According to SevenNet-0 (machine-learned potential), a (100)-oriented tetragonal CoLaSi surface (P4/nmm) (film 6.1 angstroms in thickness) has a surface energy per unit area of 1.00 J m-2.

At the PBEsol level, a film with its surfaces parallel to the (110) planes of BiNa (t_film ≈ 14 Å, surface ∥ parent {100}_cubic, outermost Na → Li) shows an E_vac − EF of 3.68 eV.

At the PBE level, a (100)-oriented orthorhombic SrBaF₄ surface (Pmn2₁) (film 4.0 angstroms in thickness) shows a surface energy per unit area of 0.30 J m-2.

According to vdW-DF, a (010)-oriented orthorhombic WTa₂CN₂ surface (Amm2) (film 8.8 angstroms in thickness) has an E_vac − EF of 4.14 eV.

According to r2SCAN, the (0001) surface of corundum-type In2O3 (R-3c) (9.8 Å film) has an ionisation energy of 6.55 eV. Experiment gives In2O3 (Ia-3) an ionisation energy of 8.15 eV.

According to rSCAN, a substitutional Ge impurity at the B site (GeB) in rhombohedral AlBAs₂ (R3m) (1 out of 7) (remark: doubtful) has a theoretical largest eigenvalue gap in the neighborhood of the Fermi level of 0.381 eV.

At the rigid-ion Morse (force field) level, hexagonal GeO₂ shows a volume of 16.6 A^3/atom. Experiment gives GeO2 (P3121) a volume of 13.54 Å³/atom (298 K, diffraction).

According to HSE06, a (110)-oriented orthorhombic SnTiS₄ surface (Imma) (film 5.1 angstroms in thickness) has an electron affinity (EA) of 4.89 eV.

According to LDA, trigonal AlInAsSb (P3m1) has a theoretical gap between the highest occupied and lowest unoccupied levels of 0.000 eV.

According to r²SCAN+SOC, a neutral N-site vacancy (VN) (site 3 of 4) in monoclinic Ti₂HfN₃ (P2/m) (24-atom cell, chemical potentials of the pure elements) (remark: doubtful: it includes the strain energy of another functional's geometry) has an E_form of 3.05 eV.

According to PBE, monoclinic VHfSe₄ (P2/m) has a density of electronic states g(E) within roughly 0.2 eV on either side of the Fermi level of 0.456 states/eV per atom, a spin polarization near the Fermi level of 70.10 % and a largest atomic spin magnetic moment of 1.191 μB.

According to PBEsol, a (100)-oriented tetragonal GaSb surface (I4̄m2) (film 11.1 angstroms in thickness) has an E_vac − EF of 4.34 eV. As measured, GaSb (F-43m) has a work function of 4 eV (single crystal, (100) face, p-type).